Simulation summary

| formula | space group | case | theory | calculated bandgap [eV] | expt. |
|---|---|---|---|---|---|
| PdAuCuSn4 | P2/m, no. 10 | - | PBEsol | 0.00 | - |
| In5Ga3Te2Se4S2 | Pm, no. 6 | - | HSE06+D3 | 1.40 | - |
| Ga2Si2O7 | C2/m, no. 12 | - | HISS | 6.89 | - |
| AlP(001) | P42/mnm, no. 136 | 15.6 Å film | PBEsol+D3(BJ) | 1.72 | bulk AlP (F-43m): band gap 2.45 eV (300 K, indirect absorption edge) |
| BaHAt | P4/nmm | (100) surface, 7.1 Å film | mBEEF | 3.39 | - |
| BaSr2Zn | P4mm | - | HSE06 | 0.00 | - |
| Be4Sn4P6BiSb | P1, no. 1 | - | optB86b-vdW | 0.27 | - |
| TaWGe | P-62m | (10-10) surface, 6.1 Å film | PBEsol | 0.00 | - |
| MgCd2STe2(11-20) | P3m1, no. 156 | 11.0 Å film | WC | 1.45 | - |
| Cd2Hg4S3Se3 | Cm | - | SOGGA11-X | 2.12 | - |
| MgHfZrZn(110) | P4mm, no. 99 | 6.5 Å film | HSE06 | 0.00 | - |
| Cu2CrSe4 | P-42m | sheet, 2 layers | r2SCAN-L | 0.16 | - |
| MgRhZn | - | (001) surface slab, about 14 Å thick (on the ordered crystal's own axes) | PBEsol | 0.00 | - |
| InGa2P3 | C2/m, no. 12 | - | PBEsol | 0.50 | - |
| LaPdHg | P-62m, no. 189 | - | HSE06 | 0.00 | - |
| HgSe | Pmn21 | (110) surface, 7.8 Å film | HSE06 | 1.52 | bulk HgSe (F-43m): band gap 0.0 eV (zero-gap material) |